RPBE gives NiRh3Cu2Al2 [No. 42] a near-Fermi-level density of states (DOS, window half-width ≈ 0.4 eV) of 0.813 states/eV per atom.

PBE gives the point defect N_O (next to 1 Ta) in Ba2FeTaO6 (barium iron tantalate) [No. 123] (16.7% N) (remark: doubtful: the average over energy may be far from the value at the Fermi level itself, and can even change the other way) a near-Fermi-level density of states (DOS, window half-width ≈ 0.4 eV) of 0.209 states/eV per atom and a spin polarisation in the vicinity of the Fermi level of -14.48 %.

PBE predicts that vanadium(IV) oxide(R) has a near-Fermi-level density of states (DOS, window half-width ≈ 0.4 eV) of 0.499 states/eV per atom, a spin polarisation in the vicinity of the Fermi level of 86.34 % and a max. atomic spin moment ms of 1.026 Bohr magnetons.

r2SCAN predicts that NbMoTe4 [No. 187] has a near-Fermi-level density of states (DOS, window half-width ≈ 0.4 eV) of 0.434 states/eV per atom.

r2SCAN predicts that infinite-layer SrFeO2 [P4/mmm] has a near-Fermi-level density of states (DOS, window half-width ≈ 0.4 eV) of 0.261 states/eV per atom, a spin polarisation in the vicinity of the Fermi level of -57.67 % and a max. atomic spin moment ms of 3.324 Bohr magnetons. Measurements on it find an ordered moment of 3.6 μB (for Fe, 10 K, neutron powder diffraction).

r2SCAN predicts that the point defect Al_Si (6-fold site) in Ir2Si3 [No. 164] (1 in 18) has a near-Fermi-level density of states (DOS, window half-width ≈ 0.4 eV) of 0.174 states/eV per atom.

PBE gives the neutral point defect V_S (site 2 of 4) in Ta2WMoS8 [No. 25] (24-atom cell) a near-Fermi-level density of states (DOS, window half-width ≈ 0.4 eV) of 0.245 states/eV per atom.

PBE gives a (10-10)-oriented hexagonal close-packed zinc metal surface (6.9 Å film) a near-Fermi-level density of states (DOS, window half-width ≈ 0.4 eV) of 0.290 states/eV per atom.

rVV10 gives the point defect F_N (next to 6 W) in TaW2N3 [No. 187] (1 in 12) a near-Fermi-level density of states (DOS, window half-width ≈ 0.4 eV) of 0.377 states/eV per atom.

r2SCAN gives RuNbO4 [No. 65] a near-Fermi-level density of states (DOS, window half-width ≈ 0.4 eV) of 0.484 states/eV per atom, a spin polarisation in the vicinity of the Fermi level of -61.98 % and a max. atomic spin moment ms of 0.847 Bohr magnetons.

PBEsol predicts that a neutral Bi-on-Cu antisite in Cu2SnBi [P-6m2] (32-atom cell) has a near-Fermi-level density of states (DOS, window half-width ≈ 0.4 eV) of 0.344 states/eV per atom.

vdW-DF-cx predicts that Ir2RhAl3 [No. 164] (remark: doubtful) has a near-Fermi-level density of states (DOS, window half-width ≈ 0.4 eV) of 0.299 states/eV per atom.

PBEsol gives Fe substituting for Ni in β1-NiZn [P4/mmm] (12.5% Fe) a near-Fermi-level density of states (DOS, window half-width ≈ 0.4 eV) of 0.507 states/eV per atom, a spin polarisation in the vicinity of the Fermi level of -29.43 %, a cell spin magnetic moment of 1.801 Bohr magnetons and a max. atomic spin moment ms of 2.090 Bohr magnetons.

r2SCAN gives a neutral B interstitial in CoNi3Al4 [Im-3m] (32-atom cell) (remark: doubtful: a missing or small moment may come from starting with too little spin, or none) a near-Fermi-level density of states (DOS, window half-width ≈ 0.4 eV) of 0.475 states/eV per atom.

r2SCAN predicts that B substituting for Si (site 2 of 6) in C2Si3 [Cm] (8.33% B) has a near-Fermi-level density of states (DOS, window half-width ≈ 0.4 eV) of 0.029 states/eV per atom.

PBE gives TaNb4CN4 [No. 156] (remark: doubtful: the average over energy may be far from the value at the Fermi level itself, and can even change the other way) a near-Fermi-level density of states (DOS, window half-width ≈ 0.4 eV) of 0.297 states/eV per atom.

PBEsol gives Mo substituting for Ta in TaNbC2 [P3m1] (1 in 9) a near-Fermi-level density of states (DOS, window half-width ≈ 0.4 eV) of 0.717 states/eV per atom.

PW91 gives the point defect Zn_Fe in VFe2Al [No. 225] (1 in 16) a near-Fermi-level density of states (DOS, window half-width ≈ 0.4 eV) of 0.360 states/eV per atom.

PBEsol gives BaCaNb2O6 [P4mm] a near-Fermi-level density of states (DOS, window half-width ≈ 0.4 eV) of 0.272 states/eV per atom.

SCAN predicts that a neutral Al vacancy (site 1 of 7) in WAl4 [P1] (30-atom cell) (remark: doubtful) has a near-Fermi-level density of states (DOS, window half-width ≈ 0.4 eV) of 0.403 states/eV per atom.

LDA predicts that the neutral point defect Pb_i in SnPbSi4Ge6 [No. 6] (24-atom cell) has a near-Fermi-level density of states (DOS, window half-width ≈ 0.4 eV) of 0.229 states/eV per atom.

PBE+D3 gives the point defect Cl_Se in β-gold monoselenide [No. 12] (1 in 18) a near-Fermi-level density of states (DOS, window half-width ≈ 0.4 eV) of 0.213 states/eV per atom.

LDA gives hcp elemental lithium a near-Fermi-level density of states (DOS, window half-width ≈ 0.4 eV) of 0.447 states/eV per atom.

PBEsol gives the point defect B_Al in γ-titanium monoaluminide [No. 123] (25% B) a near-Fermi-level density of states (DOS, window half-width ≈ 0.4 eV) of 0.802 states/eV per atom.